Computed values

Formula & Symmetry & System & Theory & Remark & Result & experimental value \\
\hline
Sc2LaF3At6 & Cm & - & PET-MAD-S 1.6+D3(BJ) (machine-learned potential) & - & lowest optical phonon at the zone centre (negative if imaginary) 46.00 cm⁻¹ & - \\
Zr4SiC2Sb & P-6m2 & - & PBEsol & - & formation energy -0.9 eV/atom & - \\
AlHf2N MAX phase & - & - & r2SCAN+SOC & - & density of states within about 0.2 eV of the Fermi level 0.331 states/eV per atom & - \\
YK2O6Br & Fm-3m & - & BLYP & without LO-TO splitting & highest zone-center phonon 644 cm-1 & - \\
ordered In0.5Al0.5N & P3m1 & - & PBEsol & - & lowest optical phonon at the zone centre (negative if imaginary) 142.6 cm⁻¹; mean lattice thermal conductivity at 300 K 88.92 W/(m K); lattice thermal conductivity across the c axis at 300 K 96.13 W/(m K); mean lattice thermal conductivity at 300 K with a single isotope of each element 89.87 W/(m K) & - \\
Be2SrPAs & I4mm & - & SevenNet-0 (machine-learned potential) & - & formation energy -0.7 eV/atom & - \\
ordered PtSi0.5Ge0.5 & Pmc2_1 & - & OFR2 & - & density of states within about 0.4 eV of the Fermi level 0.250 states/eV per atom & - \\
2H-WSe2 & P63/mmc & +3% shear strain between [11-20] and [0001] & rVV10 & - & energy relative to the unstrained cell 0.852 meV/atom; shear stress 0.415 GPa & - \\
Mg2PtO4 & Cmmm & - & PBEsol & without LO-TO splitting & highest zone-center phonon 586 cm-1 & - \\
SiSn & Imm2 & at 2 GPa & PBEsol on HSE06 bands+SOC & - & hole mobility at 300 K (mean over directions) 2766 cm²/(V s) & - \\
PtWGe & P4/nmm & - & PBEsol & - & calculated band gap 0.0 eV & - \\
NiCaSi2 & P6_3/mmc & - & AM05 & - & formation energy -0.6 eV/atom & - \\
emplectite (BiCuS2) & - & pressure: 3 GPa & r²SCAN & - & lowest optical phonon at the zone centre (negative if imaginary) 24.89 cm⁻¹; mean lattice thermal conductivity at 300 K 3.387 W/(m K); mean lattice thermal conductivity at 300 K with a single isotope of each element 3.394 W/(m K) & BiCuS2 (Pnma) at ambient pressure: thermal conductivity 0.5 W/(m K) (300 K) \\
Sr10MgCd & I4/mmm & - & HSE06 & - & formation energy 0.0 eV/atom & - \\
ZnCuNiLa & R3m & - & PBEsol & - & bulk modulus 85 GPa & - \\
Cr2AgScO8 & I-4m2 & pressure: 7.5 GPa & r²SCAN & - & calculated band gap 0.5 eV & - \\
Rh3V & R-3m & - & revTPSS & - & density of states within about 0.4 eV of the Fermi level 0.722 states/eV per atom & - \\
Cu2TeF6 & P-31m & - & rSCAN & doubtful: it includes the strain energy of another functional's geometry & formation energy -1.6 eV/atom & - \\
RuSrP & P4/nmm & - & LDA & - & density of states within about 0.4 eV of the Fermi level 0.554 states/eV per atom & - \\
Tl2O6BrCl & R3m & - & r²SCAN & - & hole mass (harmonic mean over directions) 1.490 m_e; highest zone-centre vibration of the computed cell 925.9 cm⁻¹; energy of mixing from TlO3Cl and TlO3Br in the R3m structure 3.853 meV/atom & - \\
TiTeSe & Cm & - & HSE06+D3(BJ) & - & volume 23 Å³/atom & - \\
AlSc5YN7 & R3m & - & r2SCAN+D3(BJ) & - & volume 11 Å³/atom & - \\
YBaB2O6 & R-3 & - & SevenNet-0 (machine-learned potential) & without LO-TO splitting & highest zone-center phonon 1074 cm-1 & - \\
NbHfN & Pmn2_1 & - & HSE06 & - & formation energy -1.2 eV/atom & - \\
Al3VZr2 & R-3m & uniaxially strained by +2.4% along [0001], zero transverse strain & HSE06 & - & lowest optical phonon at the zone centre (negative if imaginary) 135.1 cm⁻¹ & - \\
AlB2-type hafnium diboride & - & - & PBEsol & - & formation energy -1.1 eV/atom & formation enthalpy -336.6 kJ/mol (hexagonal, 298 K) \\
CuYCaSi & F-43m & - & PBEsol & - & lowest optical phonon at the zone centre (negative if imaginary) 91.17 cm⁻¹; electron-phonon coupling constant λ 0.328; electrons' mean free path at 300 K 8.787 nm & - \\
Sn2Hf & Cmcm & (001) in-plane biaxial strain of -1.5% & HSE06 & - & volume 22 Å³/atom & - \\
Ag6AsPS8 & Pm & -0.8% uniaxial strain along [100] & r²SCAN & - & energy relative to the unstrained cell 0.118 meV/atom; uniaxial stress, positive in tension -0.197 GPa & - \\
BiAgSTe & R3m & constrained to the NaBiSTe lattice & PBEsol+SOC & doubtful: the gap is so narrow that the bands may be crossed or inverted & calculated band gap 0.1 eV & - \\
AgLa5 & P4/mmm & (110) in-plane biaxial strain of +2% & HSE12s & - & volume 37 Å³/atom & - \\
CrB-type YGe & Cmcm & - & r2SCAN+SOC & - & volume 23 Å³/atom & - \\